Calculated properties

At the DFT (PBEsol) level, orthorhombic CaMg2CdO4 [Cmmm] (-1.5% biaxial strain in the (001) plane) shows a volume of 11.4 Å³/atom.
At the vdW-DF3-opt1 level, tetragonal BaCoRhGe2 [I-4m2] shows a volume of 19.9 Å³/atom.
Measurements on YHg2 (P6/mmm) find a volume of 23.23 Å³/atom (diffraction). According to DFT (PBEsol), hexagonal YHg2 [P6/mmm] has a volume of 23.0 Å³/atom.
At the PET-MAD-S 1.6 (machine-learned potential) level, tetragonal BaSrCuO2Se [I4/mmm] (+1.5% biaxial strain in the (001) plane) shows a volume of 19.3 Å³/atom.
In experiments on unstrained BN (F-43m), the volume is 5.91 Å³/atom (diffraction). At the DFT (r2SCAN) level, w-boron nitride (+2.4% uniaxial strain along [1-100]) shows a volume of 6.0 Å³/atom.
According to WC, In2AlAs3 [P-3m1] has a volume of 21.1 Å³/atom.
According to optB88-vdW, triclinic ZrAuCl6 [P-1] (-3% biaxial strain in the (010) plane) has a volume of 24.4 Å³/atom.
At the r²SCAN+SOC level, TiRh2 [Cmmm] (+0.5% biaxial strain in the (001) plane) shows a volume of 14.3 Å³/atom.
At the DFT (PBEsol) level, ZrNbVN3 [P6322] shows a volume of 10.4 Å³/atom.
According to DFT (PBEsol), tetragonal YLuHgO2 [I4mm] has a volume of 17.5 Å³/atom.
At the DFT (PBEsol) level, cubic TiMo2Ru [F-43m] (at 9 GPa) shows a volume of 14.3 Å³/atom.
At the DFT (LDA) level, delafossite YCuO2 [R-3m] (-1% uniaxial strain along [11-20]) shows a volume of 14.6 Å³/atom.